{"compound": "lutetium nickel borocarbide (LuNi₂B₂C)", "space_group": "I4/mmm, no. 139", "system": "biaxial ε∥ = -1.5%, (001) plane", "method": "CHGNet 0.3.0 (machine-learned potential)", "mean atomic volume [A^3/atom]": 10.3}
{"compound": "TiReSi (titanium rhenium silicide)", "space_group": "P6̄2m, no. 189", "method": "SevenNet-l3i5 (machine-learned potential)", "lowest zone-centre optic mode frequency (negative when imaginary) [cm⁻¹]": 84.38}
{"compound": "NaCuH2O2", "space_group": "Pm", "method": "DFT-PBEsol", "calculated band-gap energy [eV]": 0.62}
{"compound": "Hg₄Cr₂As₃I₃", "space_group": "Pm, no. 6", "system": "(100) biaxial strain, ε∥ = +1.5%, ε⊥ = 0", "method": "DFT-PBEsol", "electronic density of states near the Fermi level (within about 0.4 eV) [states/eV per atom]": 0.245, "spin polarization near the Fermi level [%]": 72.01, "largest single-site spin moment (m_max) [μB]": 3.777, "energy relative to the unstrained structure [meV/atom]": 2.399, "mean biaxial stress (tension positive) [GPa]": 0.938}
{"compound": "FePtB₂ (iron platinum boride)", "space_group": "Pmc2₁, no. 26", "system": "at the lattice parameters of FeNiB₂", "method": "WC", "remark": "doubtful: the average over energy may be far from the value at the Fermi level itself, and can even change the other way", "electronic density of states near the Fermi level (within about 0.2 eV) [states/eV per atom]": 0.238}
{"compound": "Cd₂BiCl (cadmium bismuth chloride)", "space_group": "R3̄m, no. 166", "method": "PBEsol+D3", "calculated band-gap energy [eV]": 0.00}
{"compound": "Mg₂SnCdO₄ (magnesium tin cadmium oxide)", "space_group": "P4/mmm, no. 123", "method": "DFT-PBE", "remark": "doubtful: it includes the strain energy of another functional's geometry", "ΔHf [eV atom⁻¹]": -1.56}
{"compound": "wurtzite indium antimonide", "method": "PET-OMat-S (machine-learned potential)", "mean atomic volume [A^3/atom]": 36.5, "lab value": "InSb (F-43m): volume 33.85 Å³/atom (diffraction)"}